When CuIn2AsTe2 (I-4m2, no. 119) is calculated with r2SCAN, the mean atomic volume is 29.7 A^3/atom. When In4SiSb2Te (I-42m) is calculated with r2SCAN+rVV10, the mean atomic volume is 33.1 A^3/atom. When SrCoRuO5 (P2_1/c, no. 14) is calculated with r2SCAN+U, the mean atomic volume is 12.5 A^3/atom. Experiment gives Ce2O3 (P321) a volume of 15.80 Å³/atom (diffraction). We ran r2SCAN on A-type Ce2O3 and found that its mean atomic volume is 15.8 A^3/atom. We ran HSE06+D3 on MgSb2Te4 (R-3m, no. 166) and found that its mean atomic volume is 28.9 A^3/atom. We ran r2SCAN+U+rVV10 on Ti4VO8 (P1, no. 1) and found that its mean atomic volume is 11.3 A^3/atom. We ran r2SCAN on PdSbO4 (P2_1/c, no. 14) (NM calculation) and found that its mean atomic volume is 11.7 A^3/atom. We ran r2SCAN on Pt6GaGe (I-42m, no. 121) and found that its mean atomic volume is 15.1 A^3/atom. We ran r2SCAN+rVV10 on PbCu2S2 (Pnma, no. 62) and found that its mean atomic volume is 17.9 A^3/atom. When chalcopyrite CuBSe2 is calculated with HSE06, the mean atomic volume is 17.0 A^3/atom. When Fe3CrV4O16 (C2) is calculated with r2SCAN+U, the mean atomic volume is 12.0 A^3/atom. We ran r2SCAN on Zr3SiO8 (I-42m) and found that its mean atomic volume is 10.7 A^3/atom.